At the HSEsol level, SnHgCu$_{2}$Te$_{2}$Se$_{2}$ (space group C2, monoclinic) shows a V/N of 26.5 Å^3/atom.
At the r2SCAN meta-GGA level, CdVO3 (space group Pnma) shows a V/N of 13.4 Å^3/atom. When it is measured, the volume is 13.39 Å³/atom (diffraction).
At the HSE06, as a correction to r2SCAN+rVV10 level, a (001) slab of silver mercury aluminum selenide (AgHg$_{2}$AlSe$_{4}$) (space group I-42m, tetragonal) shows an E$_{vac}$ − E$_{VBM}$ (HSE06) of 5.81 eV and a depth of the HSE06 conduction band edge below the vacuum level at the most stable surface of 4.74 eV.
According to r2SCAN meta-GGA, tetragonal KN$_{3}$ has a B$_{0}$ of 24 GPa. When KN3 (I4/mcm) is measured, the bulk modulus is 18.6 GPa.
At the r2SCAN meta-GGA level, Sc4HfN4 (space group R-3m) shows a magnetic moment per atom of 0.00 Bohr magnetons per atom.
According to r2SCAN meta-GGA, the (11-20) surface of Zr2V3Ru (space group P63/mmc) has a work function φ of 3.85 eV.
At the HSE06+D3 level, LiBC (space group P6$_{3}$/mmc, hexagonal) shows a calculated energy band gap of 1.65 eV.
According to r2SCAN meta-GGA, the (20-21) surface of Mo2N (space group P63/mmc) has a surface energy per unit area of 2.93 J/m².
At the r2SCAN meta-GGA level, LaAgSi2 (space group Cmcm) shows a V/N of 20.5 Å^3/atom.
At the r2SCAN+rVV10 level, K2Ag2GeSe4 (space group Fddd) shows a density of 4.63 g/cm^3, a ΔE vs. competing phases of -11 meV per atom and a cohesive energy per atom of 3.29 eV per atom. Experimentally, K2Ag2GeSe4 (orthorhombic) has a density of 4.56 g/cm³ (X-ray density).
At the r2SCAN meta-GGA level, a (10-11) slab of DyMg$_{2}$Cu$_{9}$ intermetallic (space group P6$_{3}$/mmc, hexagonal) shows a surface energy per unit area of 1.49 J/m².
According to r2SCAN meta-GGA, a B interstitial defect (B$_{\mathrm{i}}$) in β-NiMn (remark: for that concentration alone) has a binding energy of an extra boron atom to the host lattice of -1.62 eV.